Simulation summary

HSE06@PBE run on orthorhombic CaCl2 [Pnnm], Se substituting for Cl, 1 in 16 finished: theoretical widest DOS gap near the Fermi level EF = 3.614 eV, theoretical occupied-unoccupied gap = 2.047 eV, total magnetic moment per cell = 1 μB, largest local spin magnetic moment μ_spin = 0.366 μB [expt.: undoped CaCl2 (Pnnm): band gap = 10.5 eV (single crystal, XPS and quantum yield)]
HSE03 run on monoclinic Ta₃VO₁₀ [Pm] finished: theoretical widest DOS gap near the Fermi level EF = 2.628 eV, theoretical occupied-unoccupied gap = 2.628 eV
HSEsol run on Ge5HfN8 [I-4], Al substituting for Ge (site 2 of 2), 1 in 10 finished: theoretical widest DOS gap near the Fermi level EF = 2.907 eV, theoretical occupied-unoccupied gap = 0.000 eV, total magnetic moment per cell = 1 μB, largest local spin magnetic moment μ_spin = 0.073 μB
DFT-r2SCAN run on monoclinic GeSi₉ [Cm] (remark: doubtful: the k-points may have missed a band edge, or a crossing of bands) finished: theoretical widest DOS gap near the Fermi level EF = 0.879 eV, theoretical occupied-unoccupied gap = 0.879 eV
DFT-HSE06 run on trigonal WMoS₄ [P3̄m1], neutral S self-interstitial (Sᵢ), 48-site supercell finished: theoretical widest DOS gap near the Fermi level EF = 0.786 eV, theoretical occupied-unoccupied gap = 0.786 eV [expt.: undoped WMoS4 (alloy, P63/mmc): band gap = 1.4 eV (photoluminescence at ambient conditions)]
LAK run on cubic InN [F4̄3m] finished: theoretical widest DOS gap near the Fermi level EF = 0.220 eV, theoretical occupied-unoccupied gap = 0.220 eV [expt.: band gap = 0.61 eV (zincblende, direct)]
DFT-PBE run on orthorhombic RuTeSe [Pmn2₁], As at the Se position (AsSe), 1 out of 8 finished: theoretical widest DOS gap near the Fermi level EF = 0.301 eV, theoretical occupied-unoccupied gap = 0.000 eV
DFT-r2SCAN run on tetragonal Zr₃GeO₈ [I4̄2m], neutral Zr vacancy (VZr) (4-fold site), 24-site supercell finished: theoretical widest DOS gap near the Fermi level EF = 3.045 eV, theoretical occupied-unoccupied gap = 0.946 eV
HSE06@PBE run on tetragonal Ga₂S₂Te [I4₁md] finished: theoretical widest DOS gap near the Fermi level EF = 2.976 eV, theoretical occupied-unoccupied gap = 2.976 eV
PBE0@PBE run on rhombohedral LaY₂AlO₆ [R3], Bi at the Y position (BiY) (site 1 of 2), 1 out of 6 finished: theoretical widest DOS gap near the Fermi level EF = 5.192 eV, theoretical occupied-unoccupied gap = 5.192 eV
DFT-PBE run on triclinic CdHgZnTe₃ [P1], As at the Te position (AsTe) (site 1 of 6), 1 out of 18 finished: theoretical widest DOS gap near the Fermi level EF = 0.380 eV, theoretical occupied-unoccupied gap = 0.000 eV
DFT-r2SCAN run on K2Se3 [Cc], neutral Se vacancy (7-fold site), 30-atom cell finished: theoretical widest DOS gap near the Fermi level EF = 0.942 eV, theoretical occupied-unoccupied gap = 0.942 eV